olivine lithium manganese arsenate, +1% [001] uniaxial strain
functional: PET-OMat-S (machine-learned potential)
remark: not the ground state
volume: 12.2 Å³/atom

HCdSeCl [P63mc, #186]
functional: DFT (PBE)
mean electronic relative permittivity: 4.149
long-wavelength refractive index (mean over directions): 2.037

OsTiP [P-62m, #189], (10-10) biaxial strain, ε = -1%
functional: DFT (PBE)
remark: doubtful: the average over energy may be far from the value at the Fermi level itself, and can even change the other way
density of states within about 0.2 eV of the Fermi level: 0.712 states/eV per atom

CsCl-type RuSi [Pm-3m], at 3 GPa
functional: r2SCAN meta-GGA
remark: without LO-TO splitting
highest zone-center phonon frequency: 247 cm-1

FeNi3 [Fm-3m, #225]
functional: r2SCAN meta-GGA
remark: doubtful: it includes the strain energy of another functional's geometry
energy relative to the R-3m structure: 18.60 meV/atom

BaSr2O3 [P-3m1], -2% uniaxial strain along [0001]
functional: DFT (PBEsol)
mean transverse strain: 0.583 %

hcp zirconium
functional: PET-OMat-S (machine-learned potential)
bulk modulus: 89 GPa
expt.: bulk modulus = 89 GPa

inverse trirutile Cr2WO6 [P42/mnm], spins alternating (100) planes
functional: DFT (PBEsol)
density: 6.973 g/cm³
mean distance to the nearest neighbour: 1.930 Å
expt.: Cr2WO6 (P42/mnm): density = 6680 kg/m³

B3 titanium carbide
functional: PET-OMAD-S (machine-learned potential)
longitudinal speed of sound in a polycrystal: 7.719 km/s
transverse speed of sound in a polycrystal: 3.604 km/s
elastic Debye temperature: 515.7 K
expt.: TiC (Fm-3m): longitudinal speed of sound = 10.03 km/s (298 K), transverse speed of sound = 6.1 km/s (ceramic, 96% dense, pulse-echo ultrasonic), Debye temperature = 935 K (single crystal, 295 K, from elastic constants, ultrasonic coherent pulse/cw velocities along [110])

W3Mo2CrN6 [C2/m], +2.4% biaxial strain in the (001) plane
functional: r2SCAN+rVV10
net magnetic moment: 0.21 μB/atom

Au2ClBr [I41md, #109], (001) biaxial strain, ε = -1.2%
functional: DFT (PBE)
lattice constant a: 7.232 Å
lattice constant c: 9.116 Å
density: 7.095 g/cm³
mean distance to the nearest neighbour: 2.356 Å
shortest distance from Br to its first shell of neighbours: 2.437 Å
longest distance from Br to its first shell of neighbours: 2.437 Å

Hf4Ta3 [Imm2], at 6 GPa
functional: DFT-LDA
density of states within about 0.2 eV of the Fermi level: 1.231 states/eV per atom

cinnabar-type HgSe [P3221]
functional: PBE+D3(BJ)
volume: 25.9 Å³/atom
expt.: HgSe (F-43m): volume = 28.07 Å³/atom (diffraction)

yttrium chromite [Pnma, #62], (100) biaxial strain, ε = -2%
functional: DFT (PBEsol)
remark: not the ground state
net magnetic moment: 0.60 μB/atom

Zr3Si3N8 [P-6]
functional: MACE-MPA-0 (machine-learned potential)
volume: 13.5 Å³/atom

scheelite-type yttrium arsenate
functional: PET-OMAD-S (machine-learned potential)
volume: 11.7 Å³/atom
expt.: YAsO4 (I41/amd): volume = 12.40 Å³/atom (diffraction)